Calculated properties

| formula | symmetry | lab value | theory | remark | highest-frequency Γ mode without LO–TO splitting [cm^-1] |
|---|---|---|---|---|---|
| KNa(N3)2 | P4/mcc | - | GGA-PBEsol | without LO-TO splitting | 2128 |
| LiB$_6$C | Amm2 | - | r2SCAN meta-GGA | without LO-TO splitting | 1580 |
| LiSbS2 | R-3m | - | r2SCAN meta-GGA | without LO-TO splitting | 286 |
| KPaO$_3$ | Pm$\bar{3}$m | - | r2SCAN+rVV10 | without LO-TO splitting | 455 |
| ZrNI | P21/c | - | r2SCAN+rVV10 | without LO-TO splitting | 648 |
| glaserite-type rubidium lutetium double phosphate | - | - | r2SCAN meta-GGA | without LO-TO splitting | 1146 |
| YP2O6F | I-42d | - | r2SCAN meta-GGA | without LO-TO splitting | 1322 |
| Tl$_2$CdSnSe$_4$ | I$\bar{4}$2m | - | r2SCAN meta-GGA | without LO-TO splitting | 239 |
| Cs$_3$AgO | R$\bar{3}$ | - | r2SCAN meta-GGA | without LO-TO splitting | 275 |
| NaCa$_4$Al$_3$O$_9$ | R$\bar{3}$ | - | r2SCAN meta-GGA | without LO-TO splitting | 913 |
| CaIrO3-type sodium trifluorozincate | - | - | r2SCAN meta-GGA | without LO-TO splitting | 472 |
| TaO$_2$(CNO) | C2/m | - | r2SCAN+rVV10 | without LO-TO splitting | 2292 |
| monoclinic SmBiNb2O8 | No. 5 | - | r2SCAN meta-GGA | without LO-TO splitting | 789 |
| NiThS$_2$ | P3m1 | - | r2SCAN meta-GGA | without LO-TO splitting | 328 |
| sodium yttrium chloride | R$\bar{3}$ | - | r2SCAN+rVV10 | without LO-TO splitting | 276 |
| Ho2ZnTiO6 | P21/c | - | GGA-PBEsol | without LO-TO splitting | 706 |
| KMg(CO$_3$)F | P$\bar{6}$ | - | r2SCAN meta-GGA | without LO-TO splitting | 1467 |
| Sr$_4$N$_2$IF | R$\bar{3}$m | - | r2SCAN meta-GGA | without LO-TO splitting | 445 |
| Na$_2$CdSnS$_4$ | Pc | - | r2SCAN meta-GGA | without LO-TO splitting | 364 |
| La2MgO4 | I4/mmm | - | r2SCAN meta-GGA | without LO-TO splitting | 715 |
| CaBe2(BO3)2 | P-1 | - | r2SCAN meta-GGA | without LO-TO splitting | 1338 |
| Ba$_2$ZnSb$_2$ | Ibam | - | r2SCAN+rVV10 | without LO-TO splitting | 171 |
| Na$_2$MgF$_4$ | Pbam | - | r2SCAN+rVV10 | without LO-TO splitting | 562 |
| aluminum(III) oxide | Pbcn | Al2O3 (corundum, R-3c): highest zone-centre phonon 751 cm⁻¹ (ceramic, Raman backscattering) | GGA-PBEsol | without LO-TO splitting | 786 |